{"compound": "Al2Ni", "space_group": "No. 225", "method": "DFT (PBEsol)", "density of states within about 0.4 eV of the Fermi level [states/eV per atom]": 0.433, "shear modulus (Hill average) [GPa]": 55.25, "Young's modulus (Hill average) [GPa]": 143.8, "elastic constant C11 [GPa]": 197.9, "elastic constant C12 [GPa]": 81.43, "elastic constant C44 [GPa]": 53.34}
{"compound": "NbAs", "space_group": "No. 109", "method": "vdW-DF3-opt1", "remark": "doubtful: it includes the strain energy of another functional's geometry", "formation energy [eV per atom]": -0.70}
{"compound": "RhAlK2SeS3", "space_group": "No. 8", "system": "1:1 superlattice", "method": "r2SCAN meta-GGA", "formation energy [eV per atom]": -1.14}
{"compound": "TiRu3Al2", "space_group": "Cmmm", "method": "vdW-DF", "remark": "doubtful: it includes the strain energy of another functional's geometry", "formation energy [eV per atom]": -0.70}
{"compound": "RhV", "space_group": "No. 65", "method": "r2SCAN meta-GGA", "formation energy [eV per atom]": -0.44}
{"compound": "Cu2NaKTeSe", "space_group": "No. 156", "system": "1:1 superlattice", "method": "LC-ωPBE", "calculated band gap [eV]": 5.60}
{"compound": "Ba2CPNIBr", "space_group": "No. 8", "system": "1:1 superlattice", "method": "r2SCAN meta-GGA", "formation energy [eV per atom]": -1.43}
{"compound": "D019 Ir3W", "space_group": "No. 194", "method": "r2SCAN meta-GGA", "density of states within about 0.4 eV of the Fermi level [states/eV per atom]": 0.545}
{"compound": "Al2Pd4CaSr", "space_group": "No. 25", "system": "1:1 superlattice", "method": "MACE-MPA-0 (machine-learned potential)", "elastic Debye temperature [K]": 226.0}
{"compound": "ZrI2Cl", "space_group": "Ama2", "method": "r2SCAN+D3(BJ)", "formation energy [eV per atom]": -1.60}
{"compound": "Cd2SiGeN4", "space_group": "No. 82", "system": "1:1 superlattice", "method": "HSE06 hybrid DFT", "density [g/cm³]": 6.402, "mean distance to the nearest neighbour [Å]": 1.893, "lattice constant a [Å]": 4.853, "lattice constant c [Å]": 8.406, "mean distance from Si to its 4 nearest neighbours [Å]": 1.749, "mean distance from Ge to its 4 nearest neighbours [Å]": 1.855}
{"compound": "Cd2Sn2SeSTe2", "space_group": "No. 6", "method": "rev-vdW-DF2", "formation energy [eV per atom]": -0.39}
{"compound": "Bi2Zn2CaBaH2", "space_group": "No. 6", "system": "1:1 superlattice", "method": "GLLB-SC", "electron effective mass [electron masses]": 0.04}
{"compound": "AlAuS2", "space_group": "No. 156", "method": "PET-OMat-S (machine-learned potential)", "volume [Å³ per atom]": 18.5}
{"compound": "AuCuRh2Ta2", "space_group": "No. 99", "system": "2:2 superlattice", "method": "DFT (PBEsol)", "formation energy [eV per atom]": -0.32}
{"compound": "Sc3Ru2Fe", "space_group": "Cmmm", "method": "PBEsol+DMFT", "largest lasting moment of a d shell in the paramagnet [μB]": 1.396, "largest instantaneous moment of a d shell [μB]": 2.068, "mass enhancement of the quasiparticles": 2.060}
{"compound": "Al2NbTi", "space_group": "No. 123", "system": "1:1 superlattice", "method": "r2SCAN meta-GGA", "density of states within about 0.4 eV of the Fermi level [states/eV per atom]": 0.631, "shear modulus (Hill average) [GPa]": 74.05, "Young's modulus (Hill average) [GPa]": 188.2, "elastic constant C11 [GPa]": 272.7, "elastic constant C12 [GPa]": 51.52, "elastic constant C13 [GPa]": 93.90}
{"compound": "L12 Pt3Ti", "method": "HSEsol", "calculated band gap [eV]": 0.00}
{"compound": "IrErSi3", "space_group": "No. 107", "method": "PBEsol+SOC", "density of states within about 0.4 eV of the Fermi level [states/eV per atom]": 1.145, "largest spin moment on one atom [μB]": 2.353, "largest orbital moment on one atom, in size [μB]": 3.600}
{"compound": "LiSePS", "space_group": "No. 6", "method": "PET-MAD-S 1.6 (machine-learned potential)", "elastic Debye temperature [K]": 322.4}
{"compound": "Fe6WMo", "space_group": "No. 12", "system": "2:2 superlattice", "method": "TM", "remark": "doubtful: it includes the strain energy of another functional's geometry", "formation energy [eV per atom]": 0.09}
{"compound": "AuRbC2", "space_group": "No. 131", "method": "GW (G0W0 from r2SCAN)", "calculated band gap [eV]": 3.71}
{"compound": "SnZrO4", "space_group": "No. 65", "system": "1:1 superlattice", "method": "DFT (PBEsol)", "calculated band gap [eV]": 2.12}
{"compound": "Heusler Co2MnGe", "method": "RPA@PBEsol", "remark": "doubtful: it includes the strain energy of another functional's geometry", "formation energy [eV per atom]": -0.24, "expt.": "formation enthalpy -127 kJ/mol (give or take 0.031, at 298 K, by direct synthesis calorimetry)"}
{"compound": "AlTaSi", "space_group": "No. 31", "system": "2:2 superlattice", "method": "PET-OMat-S (machine-learned potential)", "volume [Å³ per atom]": 15.5}
{"compound": "Ti2ZrHfSe2Te6", "space_group": "No. 6", "system": "2:2 superlattice", "method": "HSE06+D3(BJ)", "remark": "doubtful: it includes the strain energy of another functional's geometry", "formation energy [eV per atom]": -0.99}
{"compound": "Al4Se3STe2", "space_group": "No. 8", "method": "PBEsol+D3", "remark": "doubtful: it includes the strain energy of another functional's geometry", "formation energy [eV per atom]": -0.72}
{"compound": "η-Sn4Au", "space_group": "No. 68", "method": "vdW-DF-cx", "density of states within about 0.4 eV of the Fermi level [states/eV per atom]": 0.438}
{"compound": "SrBaOTe", "space_group": "No. 28", "system": "2:2 superlattice", "method": "SCAN", "remark": "doubtful: it includes the strain energy of another functional's geometry", "formation energy [eV per atom]": -2.48}
{"compound": "TaRhCuNi3", "space_group": "R3m", "method": "HSE06 hybrid DFT", "formation energy [eV per atom]": -0.17}
{"compound": "A15 Ta3Ge", "space_group": "Pm-3n", "method": "r2SCAN meta-GGA", "density of states within about 0.4 eV of the Fermi level [states/eV per atom]": 0.880}
{"compound": "Gd2RbKSe2S2", "space_group": "No. 10", "system": "1:1 superlattice", "method": "r2SCAN meta-GGA", "magnetic moment [μB per atom]": 1.75}